{"formula": "As2 Ir1 La1 Ni1", "sg": "P4/nmm", "xc": "r2SCAN", "electric field gradient Vzz at La [×10²¹ V/m²]": 2.70, "lanthanum electric field gradient (EFG) asymmetry parameter": 0.00, "size of the La NMR quadrupolar coupling CQ [MHz]": 13.4, "frequency of the uppermost La NQR line [MHz]": 2.88, "electric field gradient Vzz at Ni [×10²¹ V/m²]": -1.00, "nickel electric field gradient (EFG) asymmetry parameter": 0.00}
{"formula": "Lu5Sn3O", "sg": "P63/mcm", "xc": "r2SCAN", "interband part of Im ε(ω) at a photon energy of 3 eV": 13, "interband part of Im ε(ω) at a photon energy of 5 eV": 8.8}
{"formula": "C8H24N2O4S", "sg": "P42/nmc", "xc": "r2SCAN+rVV10", "average atomic basin volume of carbon from Bader analysis [Å³]": 9.4, "average atomic basin volume of hydrogen from Bader analysis [Å³]": 5.4, "average atomic basin volume of oxygen from Bader analysis [Å³]": 16.0, "average atomic basin volume of nitrogen from Bader analysis [Å³]": 7.2, "average atomic basin volume of sulfur from Bader analysis [Å³]": 3.5}
{"formula": "NaCu2AcF8", "sg": "I422", "xc": "HSE06", "max abs(m) in Cu atomic spheres [Bohr magnetons]": 0.81}
{"formula": "C10H22PPt", "sg": "P-1", "xc": "r2SCAN+rVV10", "electron effective mass [m0]": 6.80}
{"formula": "C16H10ClCuN5O", "sg": "P-1", "xc": "HSE06", "max abs(m) in Cu atomic spheres [Bohr magnetons]": 0.68}
{"formula": "Ca2Cu2Au", "sg": "C2/m", "xc": "r2SCAN", "shear modulus [GPa]": 23.0, "Young modulus [GPa]": 60.6, "Poisson ratio": 0.32, "calculated density [g/cc]": 6.20, "B [GPa]": 54.2, "universal anisotropy index A^U": 0.23}
{"formula": "Nd4PdO7", "sg": "P-1", "xc": "r2SCAN", "n(Nd 5d) per atom summed over filled states": 1.3, "mean energy of the filled neodymium 5d states measured from the valence band edge [eV]": -2.48, "n(Pd 4d) per atom summed over filled states": 8.6, "mean energy of the filled palladium 4d states measured from the valence band edge [eV]": -2.22, "n(O 2p) per atom summed over filled states": 4.9, "mean energy of the filled oxygen 2p states measured from the valence band edge [eV]": -2.04}
{"formula": "F1 Ge1 La1", "sg": "Cmcm", "xc": "r2SCAN", "n(Ge 4p) per atom summed over filled states": 2.8, "normalized first moment of the occupied Ge 4p projected density of states about EF [eV]": -2.81, "n(F 2p) per atom summed over filled states": 5.5, "normalized first moment of the occupied F 2p projected density of states about EF [eV]": -7.55}
{"formula": "Ca1 Hf1 O3", "sg": "R-3c", "xc": "r2SCAN", "pressure coefficient of the band gap dE_g/dP [meV/GPa]": 0.1, "calculated band-gap deformation potential dE_g/d ln V [eV]": -0.02, "calculated logarithmic volume derivative of the minimum direct bandgap [eV]": -0.02, "B [GPa]": 172}
{"formula": "O3 Rb2 Sn2", "sg": "R-3m", "xc": "r2SCAN+SOC", "valence-band spin splitting [meV]": 0.00, "α (VB spin splitting) [eV Å]": 0.00, "conduction-electron spin splitting [meV]": 0.00, "conduction-band spin-splitting constant α [eV Å]": 0.00}
{"formula": "As1 Au2 Na4 P1", "sg": "Amm2", "xc": "r2SCAN", "shortest Au–P bond length [Å]": 2.39, "shortest Au–As bond length [Å]": 2.52, "shortest Na–P bond length [Å]": 2.95, "shortest Na–As bond length [Å]": 2.96}
{"formula": "C8H10BrN3O2", "sg": "Cc", "xc": "r2SCAN+rVV10", "atomic volume [A^3/atom]": 9.6, "measured": "volume = 9.86 Å³/atom (100 K, diffraction)"}
{"formula": "As1 Ba2 In1 Sb1", "sg": "P21/m", "xc": "r2SCAN+rVV10", "shortest In–As bond length [Å]": 2.60, "shortest In–Sb bond length [Å]": 2.96, "shortest Ba–As bond length [Å]": 3.21}
{"formula": "KSr4(BO3)3", "sg": "Ama2", "xc": "r2SCAN", "shortest B–O bond length [Å]": 1.36, "shortest Sr–O bond length [Å]": 2.51, "shortest K–O bond length [Å]": 2.85}
{"formula": "Mn3 O6 Te1", "sg": "R-3", "xc": "r2SCAN+U", "conduction-band effective mass parallel to the ab plane [m0]": 0.39, "electron effective mass me* along the c direction [m0]": 0.41}